Simulation summary

Ni2Pt2CoSi4 (P3m1), uniaxial strain ∥ [0001]: +1% by GGA-PBE -> density of states within about 0.2 eV of the Fermi level 0.492 states/eV per atom, energy relative to the unstrained cell 0.540 meV/atom, uniaxial stress, positive in tension 1.176 GPa
loellingite iron diarsenide by GGA-PBEsol -> volume 14.7 Å³ per atom; vs observed: volume = 15.19 Å³/atom (diffraction)
NiPtCo6Fe6 (P4mm), under 8 GPa pressure by LDA -> magnetic moment 1.94 μB per atom
barium iron niobate (Amm2), -1.6% isotropic strain within the (001) plane by GGA-PBE -> longest distance from Nb to its first shell of neighbours 2.012 Å, strain normal to the (001) plane 0.795 %
Nb2Ba4O9 (P63/m), +0.8% isotropic strain within the (0001) plane by LDA -> calculated band gap 3.56 eV
In2Pt (Fm-3m), -1% isotropic strain within the (001) plane by PET-OMat-S (machine-learned potential) -> energy relative to the unstrained cell 1.365 meV/atom, mean in-plane stress, positive in tension -0.968 GPa
AlInScN3 (I4mm), +1.5% isotropic strain within the (001) plane by GGA-PBE -> calculated smallest direct gap 0.972 eV
In2TeSe (Cm), +2.25% shear strain between [001] and [010] by rev-vdW-DF2 (remark: doubtful: the gap is so narrow that the bands may be crossed or inverted) -> calculated smallest direct gap 0.082 eV
zinc indium selenide (Fd-3m) by TPSS -> calculated band gap 0.39 eV; vs observed: ZnIn2Se4 (phase not stated): band gap = 1.82 eV (one of three discrepant reported values)
Ta2ScLaO8 (Cm), uniaxial strain ∥ [100]: -2% by MACE-MPA-0 (machine-learned potential) -> volume 13.7 Å³ per atom
chalcopyrite zinc germanium arsenide (I-42d), +1.5% isotropic strain within the (001) plane by r²SCAN -> energy relative to the unstrained cell 3.481 meV/atom, mean in-plane stress, positive in tension 1.613 GPa
Mo2S3Se, freestanding sheet, +1.5% uniaxial strain along the shortest lattice vector, other dimensions fixed by GGA-PBE -> hole mass (harmonic mean over directions) 2.778 m_e, energy relative to the unstrained cell 2.429 meV/atom, uniaxial stress, positive in tension 1.781 N/m
Cr2VTe4 (C2/m), -1% biaxial strain in the (001) plane by GGA-PBEsol -> lattice constant a 13.37 Å, lattice constant b 3.857 Å, lattice constant c 6.859 Å, density 7.172 g/cm³, mean distance to the nearest neighbour 2.676 Å, shortest distance from Cr to its first shell of neighbours 2.660 Å
W2Se3O, freestanding sheet by GGA-PBE -> hole mass (harmonic mean over directions) 2.651 m_e
AlZn4Sr5 (P4/mmm) by SevenNet-l3i5 (machine-learned potential) -> lowest optical phonon at the zone centre (negative if imaginary) 33.10 cm⁻¹
ZrFeH2 (Cmmm), on the lattice of TiFeH2 by GGA-PBEsol -> magnetic moment 0.00 μB per atom
Ni6VNb (C2/m) by GGA-PBEsol -> formation energy -0.29 eV per atom
Al7Rh3TaW (P312) by GGA-PBE -> density 7.819 g/cm³, mean distance to the nearest neighbour 2.668 Å, lattice constant a 4.949 Å, lattice constant c 8.635 Å, mean distance from the Ta site to its 12 nearest neighbours 2.829 Å
ThP2 (P4/nmm), at the lattice parameters of ThAs2 by r²SCAN -> density of states within about 0.2 eV of the Fermi level 0.356 states/eV per atom
SnO2 (P6322) by GGA-PBE -> electron effective mass 0.42 electron masses; vs observed: SnO2 (P42/mnm): electron mass = 0.3 m_e (density-of-states)
Cu3Ca2Ba2HgO8 (P4/mmm), under biaxial strain of +1.5% in the (100) plane, other dimensions fixed by GGA-PBEsol -> calculated band gap 0.00 eV
Al2Ce2GeSi (Imm2), uniaxial strain ∥ [001]: +1% by GGA-PBE -> volume 22.1 Å³ per atom
FeRuS4 (P2/m) by MACE-MPA-0 (machine-learned potential) -> formation energy -0.44 eV per atom
L12 Ni3Ge, under 6 GPa pressure by PET-OMAD-S (machine-learned potential) -> volume 10.6 Å³ per atom
GaB5N5P (P3m1) by GFN1-xTB (tight binding) -> density of states within about 0.4 eV of the Fermi level 0.119 states/eV per atom
zinc-blende SiGe by SevenNet-0 (machine-learned potential) -> volume 21.9 Å³ per atom
VTiLa2S6 (Fm-3m) by GGA-PBE (remark: doubtful: it includes the strain energy of another functional's geometry) -> formation energy -1.51 eV per atom
Al3NiRu2 (Cmmm) by LDA (remark: doubtful: the average over energy may be far from the value at the Fermi level itself, and can even change the other way) -> density of states within about 0.2 eV of the Fermi level 0.248 states/eV per atom
Nb3Ta3C2P4 (P-3m1) by rev-vdW-DF2 -> density of states within about 0.4 eV of the Fermi level 0.652 states/eV per atom
Mo3W4N7 (P3m1) by revTPSS (remark: doubtful: it includes the strain energy of another functional's geometry) -> energy relative to the P-6m2 order with 21% unlike pairs 5.916 meV/atom
Pb2Pt2YGd (R3m) by GGA-PBEsol -> density 11.74 g/cm³, mean distance to the nearest neighbour 2.880 Å, lattice constant a 4.724 Å, lattice constant c 23.08 Å, mean distance from the Pb site to its 4 nearest neighbours 2.890 Å
AlGa3N3P (P3m1), under +2.25% shear between [0001] and [1-100] by PET-MAD-S 1.6 (machine-learned potential) -> energy relative to the unstrained cell 1.397 meV/atom, shear stress 1.485 GPa